- orthorhombic Mn2CoSi [Pnma]: r2SCAN+rVV10 calculated band gap 0.0 eV
- rhombohedral Na3Cr5O8 [R-3m]: r2SCAN+U calculated band gap 0.0 eV
- tetragonal RbCrH4 [P4/mmm]: r2SCAN calculated band gap 2.0 eV
- orthorhombic LiHS [Ama2]: an optimally tuned hybrid calculated band gap 6.4 eV
- triclinic ScWO4 [P-1]: r2SCANh calculated band gap 1.9 eV
- orthorhombic Na2CdSe2 [Pbcn]: HSE06 calculated band gap 2.4 eV
- rhombohedral MgSc2SiO6 [R3]: HSE06 calculated band gap 6.6 eV
- NaMnF4 [P2/c]: r2SCAN calculated band gap 1.9 eV
- tetragonal Na2BeAs2 [P-421m]: HSEsol calculated band gap 1.1 eV
- rhombohedral PbHgO2 [R-3m]: r2SCAN+rVV10 calculated band gap 1.3 eV
- Cd2P3Cl [C2/c]: r2SCANh calculated band gap 2.0 eV; vs measured: band gap 1.87 eV (powder)
- hexagonal TlGeCl3 [P63]: HSE06 calculated band gap 4.1 eV
- monoclinic La2ThSnS6 [P21/m]: HSE06 calculated band gap 0.8 eV
- RbLiAu2S2 [Cmme]: HSE06 calculated band gap 2.6 eV
- rhombohedral CuAlF6 [R32]: PBE calculated band gap 1.1 eV
- MgAl2GeO6 [R3]: an optimally tuned hybrid with spin-orbit coupling calculated band gap 7.8 eV